When Co4InAuSe8 (F-43m, No. 216) is calculated with r²SCAN (remark: doubtful: it includes the strain energy of another functional's geometry), the ΔEf is -0.4 eV/atom. We ran GGA-PBEsol on KLaHf2O6 (Amm2) and found that its direction-averaged hole mass mh (harmonic mean) is 1.333 m_e. When NbTa2TiC4 (P2/m, No. 10) (biaxial ε∥ = -0.75%, (001) plane) is calculated with GGA-PBE, the density of states within about 0.2 eV of the Fermi energy is 0.336 states/eV per atom. We ran HSE on Sc2LuLaO6 (P-3m1, No. 164) (biaxial ε∥ = -0.5%, (0001) plane) and found that its calculated energy band gap is 4.9 eV. We ran MACE-MPA-0 (machine-learned potential) on Ag2As2S3Te3 (Cm) and found that its volume per atom is 28 Å3/atom. When GaAgOSe (Pm, No. 6) is calculated with GGA-PBE, the density of states within about 0.2 eV of the Fermi energy is 0.195 states/eV per atom. When TlAgSe2 (P3m1, No. 156) is calculated with MACE-MPA-0 (machine-learned potential), the elastic modulus C44 is 6.44 GPa, the ν_VRH is 0.400, the longitudinal sound velocity vl (polycrystalline) is 2.738 km s⁻¹, the transverse acoustic velocity vT in polycrystalline form is 1.117 km s⁻¹ and the elastic Debye temperature θD is 120.8 K. We ran GGA-PBEsol on Al3P2Sb (P3m1, No. 156) and found that its mass per unit volume is 3.163 g/cm^3, its average distance from each atom to its closest neighbor is 2.414 Å, its lattice parameter along the a axis is 4.022 Å, its unit-cell edge length c is 9.917 Å and its avg. NN distance at the Al site (4 neighbors) is 2.473 Å. When ordered Sn0.5Ge0.25Si0.25 (Pm, No. 6) (-1% strain applied along the [001] axis) is calculated with LDA, the volume per atom is 27 Å3/atom. Experiment gives CeOCl (P4/nmm) a band gap of 3.05 eV (optical). When CeOCl (P4/nmm, No. 129) is calculated with GGA-PBE, the calculated energy band gap is 0.0 eV. We ran MACE-MPA-0+D3(BJ) (machine-learned potential) on ordered Ge0.5Si2.5N4 (Pm, No. 6) (biaxial ε∥ = -1%, (001) plane) and found that its volume per atom is 11 Å3/atom. We ran PET-OMAD-S (machine-learned potential) on VHfTaC3 (P3m1) and found that its bulk modulus K is 276 GPa.